Calculated properties

Ge11Si (Cm) by SevenNet-0 (machine-learned potential) => volume 23.4 Å³/atom
CaMnSO<sub>2</sub> (No. 123), at 4 GPa by MACE-MPA-0 (machine-learned potential) => volume 14.1 Å³/atom
lanthanum metaborate (No. 5) by DFT (PBE) => volume 12.0 Å³/atom [experimental value: LaB3O6 (C2/c): volume 10.60 Å³/atom (diffraction)]
MoSO<sub>6</sub> (No. 31) by rev-vdW-DF2 => volume 13.7 Å³/atom [experimental value: MoSO6 (C2/c): volume 14.08 Å³/atom (153 K, diffraction)]
ordered Ga<sub>0.2</sub>Al<sub>0.8</sub>P (No. 160) by r2SCAN+D3(BJ) => volume 20.2 Å³/atom
RuCuAl<sub>4</sub> (No. 97), +0.5% uniaxial strain along [110] by optB88-vdW => volume 15.9 Å³/atom
TiMoNb<sub>3</sub>Ru<sub>5</sub> (No. 6) by DFT (PBE) => volume 15.5 Å³/atom
Ta<sub>2</sub>MoIn (No. 225) by PET-OMat-S (machine-learned potential) => volume 18.2 Å³/atom
LaPdGa6 (P4/mmm), -2.4% biaxial strain in the (110) plane by PET-OMAD-S (machine-learned potential) => volume 18.4 Å³/atom
SrNdCoO<sub>4</sub> (No. 63) by PBE+U => volume 13.2 Å³/atom
BAs (P63/mmc), -1% biaxial strain in the (0001) plane by rev-vdW-DF2 => volume 17.8 Å³/atom [experimental value: unstrained BAs (F-43m): volume 13.63 Å³/atom (diffraction)]
cubic titanium carbide by GFN1-xTB (tight binding) => volume 9.8 Å³/atom [experimental value: volume 10.13 Å³/atom (diffraction)]
Bi<sub>3</sub>SbTe<sub>6</sub> (No. 8), -1% biaxial strain in the (100) plane by PBE+D3(BJ) => volume 32.8 Å³/atom
RbYS<sub>2</sub> (No. 166), +1% biaxial strain in the (11-20) plane by PET-OMAD-S (machine-learned potential) => volume 26.8 Å³/atom [experimental value: unstrained RbYS2 (R-3m): volume 26.95 Å³/atom (302 K, diffraction)]
PtTe2 (P-3m1) by revPBE => volume 27.5 Å³/atom [experimental value: volume 24.43 Å³/atom (diffraction)]
K<sub>2</sub>Hg<sub>3</sub>Ge<sub>2</sub>S<sub>8</sub> (No. 5) by DFT (PBE) => volume 28.0 Å³/atom [experimental value: volume 25.76 Å³/atom (293 K, diffraction)]
palladium thiophosphate (No. 164), +3% uniaxial strain along [1-100] by PBE+D3(BJ) => volume 22.6 Å³/atom [experimental value: unstrained Pd3P2S8 (P-3m1): volume 22.54 Å³/atom (diffraction)]
tungsten trisulfide (No. 129), at 4 GPa by DFT (PBEsol) => volume 23.9 Å³/atom
Ba<sub>3</sub>Al<sub>2</sub>TiO<sub>8</sub> (No. 8), +0.5% biaxial strain in the (001) plane by DFT (PBEsol) => volume 14.7 Å³/atom
rutile VO2 (P42/mnm) by DFT (PBE) => volume 10.0 Å³/atom [experimental value: volume 9.77 Å³/atom (diffraction)]
HfPtSi4 (Amm2), at 4 GPa by DFT (PBE) => volume 15.0 Å³/atom
Mg3P2 (Pn-3m) by DFT (PBE) => volume 21.8 Å³/atom [experimental value: volume 20.75 Å³/atom (diffraction)]
ZrNb (No. 11) by DFT (PBEsol) => volume 19.7 Å³/atom
L1₂-ordered AgPt<sub>3</sub>, -4.5% uniaxial strain along [001] by PET-OMat-S (machine-learned potential) => volume 15.9 Å³/atom [experimental value: unstrained AgPt3 (Pm-3m): volume 14.83 Å³/atom (diffraction)]